Crystal & Space group & Case & Theory & Result & experiment \\
\hline
Zn$_5$S$_3$Se$_2$ & R3m, no. 160 & gallium replacing zinc (GaZn) (site 4 of 5), 20% Ga & r2SCAN & lattice parameter along the a axis 3.889 Å; lattice parameter c 49.62 Å; mean dopant-site bond length (CN = 4) 2.562 Å; lattice volume change on a per-atom basis 4.160 % & - \\
Ga4Al2As5Sb & P3m1 & - & PBE & lattice parameter along the a axis 4.107 Å; lattice parameter c 20.39 Å & - \\
TaZrC$_2$ & R-3m, no. 166 & hafnium replacing zirconium (HfZr), 1 in 7 & PBE & lattice parameter along the a axis 3.231 Å; lattice parameter c 15.92 Å; mean dopant-site bond length (CN = 6) 2.318 Å; lattice volume change on a per-atom basis -0.243 % & - \\
ZrSe$_3$ & - & chlorine replacing selenium (ClSe) (4-fold site) in a sheet, 1 in 24 & PBE & lattice parameter along the a axis 3.771 Å; b 5.407 Å; thickness d from the bottommost to the topmost atom 6.278 Å; mean dopant-site bond length (CN = 4) 2.863 Å; relative change in area per atom -1.635 % & - \\
akimotoite (MgSiO$_3$) & - & gold replacing magnesium (AuMg), 1 in 14 & LDA & lattice parameter along the a axis 4.715 Å; lattice parameter c 13.56 Å; mean dopant-site bond length (CN = 6) 2.227 Å; lattice volume change on a per-atom basis 1.656 % & - \\
bcc Mo & - & substitutional iron atom (FeMo), 3.12% Fe & PBE & lattice parameter along the a axis 3.155 Å; mean dopant-site bond length (CN = 8) 2.730 Å; lattice volume change on a per-atom basis -0.719 % & - \\
Ni3IrSi4 & Pm & As substituting for Si (site 4 of 4), 1 in 16 & PBEsol & lattice parameter along the a axis 5.211 Å; b 3.357 Å; lattice parameter c 5.754 Å; mean dopant-site bond length (CN = 8) 2.490 Å; lattice volume change on a per-atom basis 0.827 % & - \\
BaAl4 & I4/mmm & - & PBEsol & lattice parameter along the a axis 4.524 Å; lattice parameter c 11.26 Å & a = 4.566, c = 11.278 Å (body-centred tetragonal BaAl4 type) \\